1. NbS2H in R3m: rev-vdW-DF2 calculated min. direct gap 1.953 eV
2. PtCaGe in Imm2, P = 1.5 GPa: HSEsol DOS near E_F (about ±0.2 eV) 0.295 states/eV per atom
3. fluorite-type CoSi2 in Fm-3m, +1% biaxial strain in the (110) plane: r2SCAN bulk resistivity at room temperature 9.4 μΩ·cm [measured: unstrained CoSi2 (fluorite, Fm-3m): resistivity 15 μΩ cm (298 K, approximate)]
4. V2TiZrS8 in C2/m: PBEsol+SOC DOS near E_F (about ±0.4 eV) 0.541 states/eV per atom, highest spin moment of any atom 0.932 μB, maximum absolute site-resolved orbital moment m_orb 0.021 μB
5. Ge5SSe2Te2 in R3m: PBEsol E_form -0.18 eV atom⁻¹
6. InZn2AgS4 in I-42m: PBEsol E_form -0.62 eV atom⁻¹
7. Y2Cu2In in Immm: HSE06 E_form -0.41 eV atom⁻¹
8. Ti4Co3Cu in Pmmm, +1.5% shear strain between [100] and [010]: r²SCAN+rVV10 (remark: doubtful) DOS near E_F (about ±0.2 eV) 0.605 states/eV per atom, near-E_F spin polarization 44.85 %, highest spin moment of any atom 1.445 μB, E(ε) − E(0) 0.861 meV/atom, τ 1.380 GPa
9. ZnCd2PbSe4 in Pm, biaxial ε_∥ = -2.4%, (001) plane: PBEsol volume per atom 26.8 Å^3/atom
10. CdBe2Mg3Te6 in Cm: HSE06 (remark: doubtful: it includes the strain energy of another functional's geometry) mixing energy relative to Be5CdTe6 and Mg5CdTe6 in the P31m structure 41.88 meV/atom
11. AlGaN2 in Pmn21, biaxial ε_∥ = -1.5%, (001) plane: PBEsol E(ε) − E(0) 7.440 meV/atom, average in-plane stress (σ_xx + σ_yy)/2 (tensile > 0) -7.014 GPa
12. SnSc6SiO2 in Fm-3m: PBEsol volume per atom 16.3 Å^3/atom
13. GaMgTlI2Br4 in C2: TASK (remark: doubtful) hole eff. mass (directional harmonic avg.) 1.061 mₑ
14. NbYSe4 in I41/a: PBEsol (remark: without LO-TO splitting) top zone-centre optical mode 293 cm^-1
15. GaSc4InN6 in P3m1: PBEsol volume per atom 11.1 Å^3/atom
16. Al4Ba3O9 in R-3m: HSE06 calculated min. direct gap 5.713 eV
17. ZnAu4Li3 in P4/mmm: r2SCAN calculated density 12.10 g/cc, mean NN distance 2.690 angstrom, lattice parameter a 3.201 angstrom, unit-cell parameter c 11.71 angstrom, mean first-shell distance ⟨R⟩ for the Li site 2.829 angstrom
18. In2Rh in Fm-3m: r2SCAN (remark: doubtful) DOS near E_F (about ±0.2 eV) 0.492 states/eV per atom, relative energy vs. the I4/mcm polymorph 17.20 meV/atom
19. RuNbB in P-62m: PBEsol elastic modulus C33 386.2 GPa, elastic modulus C44 191.5 GPa, ν_H 0.279, longitudinal sound velocity v_l (polycrystalline) 7.302 km s⁻¹, transverse sound velocity v_t of the polycrystalline aggregate 4.045 km s⁻¹, elastic Debye temperature θ_D 585.2 K [measured: RuNbB (Pmma): Debye temperature 468 K (from the low-temperature heat capacity)]
20. K2Tl3InCl6 in C2: r2SCAN calculated density 4.341 g/cc, mean NN distance 3.145 angstrom, lattice parameter a 7.792 angstrom, b-axis lattice constant 13.62 angstrom, unit-cell parameter c 7.793 angstrom, β angle of the conventional unit cell 109.6 degrees
21. reidite (ZrSiO4) in I41/a: PBEsol lowest Γ-point phonon frequency excluding acoustic modes (imaginary reported as negative) 196.7 cm^-1, Tr(κ_L)/3 at room temperature 15.14 W/m-K, lattice thermal conductivity perpendicular to the c axis at room temperature 16.81 W/m-K, κ_ph ∥ c at room temperature 11.81 W/m-K, average lattice thermal conductivity of the isotopically pure crystal at room temperature 15.41 W/m-K [measured: ZrSiO4 (zircon, I41/amd): thermal conductivity 5.02 W/(m K) (ceramic, 298 K), thermal conductivity 0.0401 W/(cm K) (single crystal, in the basal plane, 318.7 K, natural crystal with some impurity), thermal conductivity 4.05 W/(m K) (single crystal, along c, 311 K, natural mineral, high vacuum apparatus)]
22. K3RbS2 in P-4m2: PBEsol K_0 20 GPa
23. ZnSrO2 in R-3m, (10-10) plane strained biaxially by +2%, remaining dimensions unchanged: DD-RSH-CAM+SOC calculated bandgap energy 5.48 eV [measured: ZnSrO2 (Pnma): band gap 3.95 eV (nanostructure, optical absorption edge)]
24. Pt2TeS3 in P-3m1: r²SCAN+D3(BJ) E_form -0.47 eV atom⁻¹